Simulation summary

Calculations on CsRb2Au3Bi2 [R-3m, no. 166] with DFT (r2SCAN) (remark: without LO-TO splitting) yield a highest phonon wavenumber at q = 0 (without LO–TO splitting) of 157 cm-1.
With DFT (PBEsol), we obtain for Zr2Cd [I4/mmm, no. 139] a DOS near EF (about ±0.2 eV) of 0.821 states/eV per atom, a ⟨vF⟩ of 3.514 10⁵ m/s, a ħω_p (directional average) of 4.306 eV, an ωp (basal plane) of 4.337 eV, a c-axis Drude plasma frequency of 4.244 eV and an orientationally averaged ρλ figure of merit of 13.03 10⁻¹⁶ Ω m².
Calculations on 2H-molybdenum ditelluride (+1.5% shear strain between [1-100] and [0001]) with HSEsol yield a computed Eg (direct) of 1.406 eV. As measured, MoTe2 (P63/mmc) has a smallest direct gap of 1.06 eV (roughly, as the A exciton's energy, at an unstated temperature, by spectroscopic ellipsometry, on exfoliated multilayer flakes).
Calculations on aluminum orthovanadate (AlVO4) [P2/c, no. 13] with PET-OMat-S (machine-learned potential) yield a lowest ω_opt(Γ) (< 0 if imaginary) of 157.8 cm-1.
With MACE-MPA-0 (machine-learned potential), we obtain for ordered ZnS0.25Se0.75 [Cm, no. 8] an atomic volume of 22.9 Å³ per atom.
With PET-MAD-S 1.6 (machine-learned potential), we obtain for LiTaN2 [I-42d, no. 122] an atomic volume of 13.1 Å³ per atom.
Calculations on HgIn4As4Te [R3m, no. 160] with DFT (r2SCAN) yield a ρ_calc of 6.063 g/cm³, a mean nearest-neighbour distance of 2.655 angstrom, an a-axis length of 4.365 angstrom, a lattice parameter c of 54.14 angstrom and an average distance from the Te site to its 4 nearest neighbors of 2.834 angstrom.
Calculations on BeZn2CdSeTe3 [Pm, no. 6] (at 2 GPa) with HSE12 yield a computed bandgap of 2.15 eV.
Calculations on BeZn3S4 [P-4m2, no. 115] with evGW0@r2SCAN yield a computed bandgap of 4.32 eV.
Calculations on BaSrZnMoO6 [F-43m, no. 216] with SevenNet-0 (machine-learned potential) yield a bulk modulus B0 of 122 GPa.
With hybrid DFT (HSE06), we obtain for MoZnInF6 [P312, no. 149] a computed bandgap of 3.64 eV.
With DFT (PBEsol), we obtain for Ti4C2SbP [P-6m2, no. 187] a lowest ω_opt(Γ) (< 0 if imaginary) of 94.72 cm-1, a ρph(300 K) in the ab plane of 31.66 μΩ·cm, a phonon-limited resistivity along the c axis at 300 K of 77.98 μΩ·cm, an electron-phonon coupling strength λ of 0.477 and an electron mean free path λ (300 K) of 4.205 nm.
Calculations on PbHgZn2S4 [R3m, no. 160] (on the lattice of CdHgZn2S4) with DFT (PBEsol) (remark: without LO-TO splitting) yield a highest phonon wavenumber at q = 0 (without LO–TO splitting) of 365 cm-1.
Calculations on ordered Hg0.6Zn0.4Te [I-4m2, no. 119] with hybrid DFT (HSE06) yield an atomic volume of 32.7 Å³ per atom.
Calculations on CuO [P42/mmc] (+3% biaxial strain in the (100) plane) with PET-MAD-S 1.6 (machine-learned potential) yield a lowest ω_opt(Γ) (< 0 if imaginary) of 168.2 cm-1.
Calculations on Rb2Cu2HfS4 [C222, no. 21] with TPSS (remark: doubtful: it includes the strain energy of another functional's geometry) yield a formation energy of -1.06 eV atom⁻¹.
With DFT (PBEsol), we obtain for YPt2Al3 [P6/mmm, no. 191] (remark: without LO-TO splitting) a highest phonon wavenumber at q = 0 (without LO–TO splitting) of 472 cm-1.
With DFT (r2SCAN), we obtain for NbAuIn2 [P4/mmm] (on the lattice of NbCuIn2) a mean nearest-neighbour distance of 2.916 angstrom and an average distance from the Au site to its 12 nearest neighbors of 2.943 angstrom.
Calculations on Zr3In [P63/mmc, no. 194] with OFR2 yield a DOS near EF (about ±0.2 eV) of 0.938 states/eV per atom.
Calculations on ordered Zn0.25Cd0.75S0.25Se0.5Te0.25 [Cm, no. 8] (+2% uniaxial strain along [010]) with Stillinger-Weber (force field) (remark: without LO-TO splitting) yield a highest phonon wavenumber at q = 0 (without LO–TO splitting) of 397 cm-1.
With DFT (LDA), we obtain for SrAu2ZnGa [I-4m2] a DOS near EF (about ±0.2 eV) of 0.464 states/eV per atom.
Calculations on Li2MgZnH6 [R3] with DFT (PBEsol) yield a Voigt–Reuss–Hill shear modulus of 30.08 GPa, an isotropic Young's modulus in the Voigt–Reuss–Hill (VRH) scheme of 73.96 GPa, a frequency of the highest optical mode at Γ in the computed cell of 1435 cm-1, a polycrystalline Poisson's ratio ν (Hill average) of 0.230, an isotropic aggregate VP of 6.405 km s⁻¹ and a transverse elastic wave velocity in the polycrystal of 3.795 km s⁻¹.
With DFT (r2SCAN), we obtain for Hf3Si5C8 [P3m1, no. 156] a reciprocal of the direction-averaged inverse hole effective mass of 0.433 m0.
With DFT (PBEsol), we obtain for V2CN [P3m1] (on the lattice of Ta2CN) a computed bandgap of 0.00 eV.
Calculations on NiCu2Sn2 [P-6m2, no. 187] with RPA@r2SCAN yield a formation energy of -0.14 eV atom⁻¹.
Calculations on ditantalum silicide (Ta2Si) [I4/mcm, no. 140] (-1.2% uniaxial strain along [100]) with LDA (VWN) yield a computed bandgap of 0.00 eV. In the lab, unstrained Ta2Si (I4/mcm) shows a band gap of 0 eV (metallic, no gap).
With DFT (PBEsol), we obtain for MgGa2SiAs4 [I-42m, no. 121] a lowest ω_opt(Γ) (< 0 if imaginary) of 70.53 cm-1.
With DFT (LDA), we obtain for L21 FeCo2Ge a DOS near EF (about ±0.2 eV) of 1.397 states/eV per atom, a ⟨vF⟩ of 1.876 10⁵ m/s, a near-EF spin polarization of -70.48 % and a maximum site-projected spin moment of 2.661 μ_B.
Calculations on Si2CGe [P63mc, no. 186] (-1.5% biaxial strain in the (0001) plane) with DFT (r2SCAN) yield a strain perpendicular to the (0001) plane of 0.655 %.
With hybrid DFT (HSE06), we obtain for NaAlAsH [P63mc] (at 3 GPa) a computed Eg (direct) of 3.590 eV.
With hybrid DFT (HSE06), we obtain for BaZn2MgSi2O8 [P-3, no. 147] a formation energy of -2.60 eV atom⁻¹.
With revTPSS, we obtain for AuPt2Zn [P4/mmm, no. 123] a DOS near EF (about ±0.2 eV) of 0.735 states/eV per atom and a ⟨vF⟩ of 4.269 10⁵ m/s.